First-principles data

[GGA-PBEsol] lanthanum scandium aluminum oxide (LaScAl2O6) in Fm-3m: calculated band gap = 1.78 eV
[MACE-MPA-0 (machine-learned potential)] Rh-Ni-Al compound RhNiAl2 in P4/mmm, [001] axis strained uniaxially by +1.2%: strain energy per atom = 0.922 meV atom⁻¹, tension-positive uniaxial stress = 1.884 GPa
[PBE+D3(BJ)] tin mercury selenide (SnHgSe2) in Cm: formation energy = -0.25 eV atom⁻¹
[GGA-PBE] calcium lead tin oxide (CaPbSn2O6) in Amm2: V/N = 13.6 Å³/atom
[GFN1-xTB (tight binding)] In8P7As in Cm, -2% isotropic strain within the (010) plane: V/N = 26.2 Å³/atom
[GGA-PBEsol] scandium indium gallium oxide (Sc2InGaO6) in R3, [11-20] axis strained uniaxially by -1.2% (remark: doubtful): hole effective mass mh* harmonically averaged over directions = 1.496 m_0
[LAK] zinc-blende GaN: V/N = 11.8 Å³/atom [experimental value: GaN (P63mc): volume 11.52 Å³/atom (diffraction)]
[GGA-PBEsol] Zn4SSe2Te in Aem2 (remark: doubtful: it includes the strain energy of another functional's geometry): total energy with respect to the I-4-ordered phase = 1.004 meV atom⁻¹
[optB88-vdW] gallium phosphide (GaP) in F-43m, lattice parameters set to GaAs values: polycrystalline Poisson's ratio ν (Hill average) = 0.098, aggregate compressional wave velocity VP = 5.117 km s⁻¹, transverse acoustic velocity vT in polycrystalline form = 3.415 km s⁻¹, Debye temperature (elastic) = 384.6 K [experimental value: unstrained GaP (F-43m): longitudinal speed of sound 6.32 km/s (298 K), transverse speed of sound 3.75 km/s; unstrained GaP (sphalerite, F-43m): Debye temperature 446 K; unstrained GaP (zincblende, F-43m): Poisson's ratio 0.307]
[rSCAN] ZnTe in F-43m, +0.8% biaxial strain in the (001) plane: strain energy per atom = 0.573 meV atom⁻¹, mean in-plane stress σ∥ (positive = tensile) = 0.547 GPa
[SevenNet-0 (machine-learned potential)] In3Ga2P3As2 in Imm2, -1.5% isotropic strain within the (010) plane: V/N = 24.8 Å³/atom
[GGA-PBEsol] tantalum niobium boride (TaNbB2) in Amm2, sheared by +1.5% between the [001] and [100] axes: mean density of states in a window of roughly ±0.2 eV centred on EF = 0.222 states/eV per atom, average band velocity magnitude at EF = 6.087 10⁵ m/s, strain energy per atom = 1.645 meV atom⁻¹, shear stress τ = 3.158 GPa